With PET-MAD-S 1.6 (machine-learned potential), we obtain for C1 S2 Se1 Y4 [P2/m, #10] a GH of 60.27 GPa, a polycrystalline Young's modulus (Hill) of 146.2 GPa, a ν_VRH of 0.213, a polycrystalline longitudinal sound velocity of 5.712 km s⁻¹, a polycrystalline transverse sound velocity of 3.450 km s⁻¹ and a Debye temperature ΘD from the average sound velocity of 412.0 K.
Calculations on Ge1 In2 Te1 [I-42d, #122] (+1.6% biaxial strain in the (001) plane) with HISS yield a theoretical lowest direct bandgap of 0.692 eV, a strain energy Es of 3.443 meV atom⁻¹ and a mean in-plane normal stress in the tension-positive convention of 1.053 GPa.
Calculations on Mo1 Ni1 P2 [P6_3/mmc, #194] with r2SCAN meta-GGA yield a cell volume per atom of 13.4 Å^3/atom.
With r2SCAN meta-GGA, we obtain for Ni1 V5 [P2/m, #10] (+1% biaxial strain in the (001) plane) a cell length a of 3.026 Å, a unit cell dimension b of 4.222 Å, a unit-cell edge length c of 6.201 Å, a theoretical density of 6.772 g/cm^3, a mean nearest-neighbour distance of 2.497 Å and a distance from nickel to the closest atom in its first coordination shell of 2.497 Å.
Calculations on Sb2 Ta1 [Immm, #71] with r2SCAN meta-GGA yield a theoretical density of 9.602 g/cm^3, a mean nearest-neighbour distance of 2.819 Å, a cell length a of 5.260 Å, a unit cell dimension b of 5.808 Å, a unit-cell edge length c of 9.612 Å and an avg. NN distance at the Ta site (8 neighbors) of 3.014 Å.
Calculations on Ag1 Al1 Ca2 Te4 [I-42m, #121] with PET-OMAD-S (machine-learned potential) yield a stiffness matrix element C11 of 36.21 GPa, a stiffness matrix element C12 of 32.15 GPa, a stiffness matrix element C13 of 31.63 GPa, a stiffness matrix element C33 of 47.76 GPa and a stiffness matrix element C44 of -9.52 GPa.
Calculations on Ge1 O3 Zn1 [Amm2, #38] (+0.8% uniaxial strain along [010]) with DFT (PBEsol) yield a theoretical bandgap of 1.36 eV.
Calculations on Fe1 Ru1 Y2 Zn1 [Imm2, #44] with optB88-vdW (remark: doubtful: it includes the strain energy of another functional's geometry) yield an enthalpy of formation of -0.29 eV/atom.
With mBJ, we obtain for Al3 As1 P1 Sb1 [Cm, #8] a reciprocal of the direction-averaged inverse hole effective mass of 0.447 m_0.
Calculations on Be1 Hg3 S4 [I-42m, #121] with DFT (PBEsol) (remark: without LO-TO splitting) yield a highest Γ-point phonon frequency of 506 cm^-1.
Calculations on B1 Fe2 In2 La1 [P4/mmm, #123] with SOGGA yield an enthalpy of formation of -0.19 eV/atom.
Calculations on Ga2 O3 [P6_3/mmc, #194] with DFT (PBEsol) (remark: without LO-TO splitting) yield a highest Γ-point phonon frequency of 696 cm^-1. When Ga2 O3 (beta, monoclinic, C2/m) is measured, the highest zone-centre phonon is 767.3 cm⁻¹ (293 K, polarized micro-Raman).
Calculations on Ca2 Ge2 Hf1 O10 Zr1 [P-1, #2] with SevenNet-0 (machine-learned potential) (remark: doubtful: the cells may differ in a second way, such as a distortion that only some of them made, so their differences needn't come from the stated change) yield a cell volume per atom of 13.6 Å^3/atom.
With r2SCAN meta-GGA, we obtain for Ge1 Si2 [Imma, #74] (-1% uniaxial strain along [010]) a strain energy Es of 1.135 meV atom⁻¹ and a σ (uniaxial, tension positive) of -1.685 GPa.
With DFT (PBEsol), we obtain for C4 Ta2 Ti1 V1 [Pmm2, #25] a Debye temperature ΘD from the average sound velocity of 442.1 K.
Calculations on As3 B2 In2 Sb1 [Cm, #8] with DFT (PBEsol) yield a bulk modulus of 65 GPa.
With DFT (PBEsol), we obtain for BAs [R-3m] (remark: without LO-TO splitting) a highest Γ-point phonon frequency of 856 cm^-1. Experiment gives BAs (zinc blende, F-43m) a highest zone-centre phonon of 697.7 cm⁻¹ (single crystal, Raman spectroscopy).
Calculations on C1 N4 Ti2 [P-3m1, #164] (on the lattice of Hf2CN4) with QSGW yield a theoretical lowest direct bandgap of 2.805 eV.
Calculations on Cd1 Hg1 Se2 [Pmc2_1, #26] with AM05 yield an enthalpy of formation of -0.43 eV/atom.
Calculations on Hg3 In2 Y6 Zn1 [I4mm, #107] with DFT-LDA (remark: doubtful: it includes the strain energy of another functional's geometry) yield an enthalpy of formation of -0.58 eV/atom.
With r2SCAN+SOC, we obtain for Bi2 Cd2 Sr1 [P-3m1, #164] a theoretical bandgap of 0.00 eV.
With TASK, we obtain for Ba1 Bi2 O3 S3 [Cm, #8] (remark: doubtful) a reciprocal of the direction-averaged inverse hole effective mass of 2.163 m_0.
Calculations on C1 Ga1 Hf1 Ta1 [P-3m1, #164] (+0.5% biaxial strain in the (11-20) plane) with DFT (PBEsol) (remark: without LO-TO splitting) yield a highest Γ-point phonon frequency of 664 cm^-1.
Calculations on Au1 Ge1 [P6_3/mmc, #194] with HSE06 hybrid DFT yield a theoretical bandgap of 0.00 eV.